Calculated properties

We ran WC on rhombohedral GaB3SbN3 (R3m, #160) and found that its calculated lowest direct bandgap is 2.943 eV.
When ScGaO3 (R3c) is calculated with DFT (PBE), the mass density is 4.902 g cm⁻³, the average nearest-neighbor distance is 1.980 Å, the unit-cell parameter a is 5.229 Å, the length of lattice vector c is 13.96 Å and the average distance from the Sc site to its 6 nearest neighbors is 2.133 Å.
When monoclinic InGaAl2N4 (Cm, #8) (uniaxially strained by +2.4% along [010]) is calculated with SevenNet-l3i5 (machine-learned potential), the strain-induced change in total energy is 4.920 meV atom⁻¹ and the uniaxial stress (tension positive) is 5.373 GPa.
We ran MACE-MPA-0 (machine-learned potential) on Fe2Co3Ag3 (Pmmm) and found that its heat of formation is 0.4 eV atom⁻¹.
When tetragonal SrPbTi2O6 (I4mm, #107) is calculated with WC, the calculated lowest direct bandgap is 2.065 eV.
We ran DFT (PBEsol) on rhombohedral InAlAsSb (R3m, #160) (keeping the InGaAsSb lattice) and found that its average nearest-neighbor distance is 2.613 Å and its average distance from the Al site to its 4 nearest neighbors is 2.598 Å.
We ran PBEsol+D3 on rhombohedral InGa2AlO6 (R3, #146) (R3-ordered, unlike-pair fraction 46%) (remark: doubtful: it includes the strain energy of another functional's geometry) and found that its heat of formation is -2.2 eV atom⁻¹.
We ran PET-MAD-S 1.6 (machine-learned potential) on trigonal In2GaAl5N8 (P3m1, #156) ((0001) in-plane biaxial strain of -1.6%) and found that its volume per atom is 11 A^3/atom.
We ran DFT (r2SCAN) on MgCo2O4 (Pmmn) (-2.4% biaxial strain in the (100) plane) (remark: doubtful) and found that its reciprocal of the direction-averaged inverse hole effective mass is 3.255 m_e.
When monoclinic H4MnO2BrCl (Cm, #8) (uniaxially strained by +1% along [010]) is calculated with DFT (PBE), the unit-cell parameter a is 8.333 Å, the b-axis length is 8.909 Å, the length of lattice vector c is 3.852 Å, the mass density is 2.491 g cm⁻³, the average nearest-neighbor distance is 1.413 Å and the distance from oxygen to the closest atom in its first coordination shell is 0.992 Å.
We ran DFT (PBEsol) on trigonal Mg3S2Se (P3m1, #156) (at 3 gigapascals) and found that its volume per atom is 23 A^3/atom.
We ran PET-MAD-S 1.6 (machine-learned potential) on BAlN2 (P3m1) and found that its lowest optical phonon frequency at Γ (imaginary shown as negative) is 171.4 cm-1.
We ran DFT (PBE) on Cd2SiO4 (Pbam) and found that its heat of formation is -1.6 eV atom⁻¹.
When wurtzite aluminium antimonide (P6_3mc, #186) is calculated with HSE06@PBE, the calculated band-gap energy is 1.6 eV. In experiments on AlSb (cubic, F-43m), the band gap is 1.62 eV (298 K).
We ran GLLB-SC on a two-dimensional crystal of BiSbSe3 (remark: doubtful) and found that its reciprocal of the direction-averaged inverse hole effective mass is 0.570 m_e.
We ran DFT (r2SCAN) on tetragonal Fe6GeSi (P4/mmm, #123) (+2% equibiaxial strain in (001), other strain components zero) and found that its magnetization M is 2.0 Bohr magnetons per atom.
When CdZnSn2O6 (R3) is calculated with DFT (r2SCAN), the heat of formation is -1.7 eV atom⁻¹.
When TiW (Cmmm) (-1% biaxial strain in the (001) plane) is calculated with DFT (PBEsol), the unit-cell parameter a is 3.107 Å, the b-axis length is 4.463 Å, the length of lattice vector c is 4.476 Å, the mass density is 12.40 g cm⁻³, the average nearest-neighbor distance is 2.719 Å and the distance from tungsten to the closest atom in its first coordination shell is 2.719 Å.
When GeSi3 (R3m) (+2% biaxial strain in the (0001) plane, other dimensions held) is calculated with DFT (PBEsol), the average nearest-neighbor distance is 2.392 Å, the distance from silicon to the closest atom in its first coordination shell is 2.366 Å and the longest center-to-vertex distance in the Si coordination polyhedron is 2.427 Å.
When orthorhombic GeSiCSn (Pmm2, #25) is calculated with PET-OMat-S (machine-learned potential), the volume per atom is 19 A^3/atom.
We ran DFT (PBEsol) on tetragonal DyPt2Si2 (P4/nmm, #129) and found that its magnetization M is 0.9 Bohr magnetons per atom.
When monoclinic MgCd2Zn3O6 (Cm, #8) (at 10 gigapascals) is calculated with DFT (PBEsol), the volume per atom is 12 A^3/atom.
When tetragonal ZrSi5N8 (I-4, #82) is calculated with DFT (PBEsol) (remark: doubtful), the reciprocal of the direction-averaged inverse hole effective mass is 1.602 m_e.
When orthorhombic FePt2Ni (Pmmm, #47) is calculated with revPBE, the magnetization M is 1.1 Bohr magnetons per atom.
We ran SCAN on hexagonal ZrNbN2 (P-6m2, #187) (+3.6% strain along [11-20], no Poisson relaxation) and found that its electronic density of states near the Fermi level (within about 0.2 eV) is 0.433 states/eV per atom and its average vF is 4.091 10⁵ m/s.
We ran GFN1-xTB (tight binding) on rhombohedral Bi3SbSe3Te3 (R3m, #160) (sheared by +3% between the [11-20] and [1-100] axes) and found that its strain-induced change in total energy is 1.744 meV atom⁻¹ and its shearing stress is 0.666 GPa.
When tetragonal Ta2O5 (ditantalum pentoxide) (I4/mmm, #139) (at 6 gigapascals) is calculated with DFT (PBE), the unit-cell parameter a is 5.266 Å, the length of lattice vector c is 9.346 Å, the mass density is 5.662 g cm⁻³, the average nearest-neighbor distance is 1.898 Å, the distance from tantalum to the closest atom in its first coordination shell is 1.868 Å and the longest center-to-vertex distance in the Ta coordination polyhedron is 1.920 Å. Experimentally, Ta2O5 (phase not stated) at ambient pressure has a density of 8.2 g/cm³ (given as specific gravity).
When orthorhombic MgZnO2 (Pmma, #51) ((100) in-plane biaxial strain of -2%) is calculated with HSE06@PBE, the calculated lowest direct bandgap is 4.096 eV. Measurements on MgZnO2 (alloy, P63mc) find a band gap of 4.5 eV (film).
We ran rigid-ion Morse (force field) on SnO2 (Fd-3m) and found that its volume per atom is 29 A^3/atom. As measured, SnO2 (P42/mnm) has a volume of 11.92 Å³/atom (diffraction).
We ran DFT (PBEsol) on monoclinic LaPb2TaO6 (C2/m, #12) ((001) in-plane biaxial strain of +1.5%) and found that its volume per atom is 15 A^3/atom.
When monoclinic Ga3AlSbPAs2 (Pm, #6) ((001) in-plane biaxial strain of +0.75%) is calculated with PBE0@PBE, the calculated lowest direct bandgap is 1.867 eV.
When trigonal Ga3P2As (P3m1, #156) (uniaxially strained by +0.75% along [0001]) is calculated with DFT-LDA, the volume per atom is 20 A^3/atom.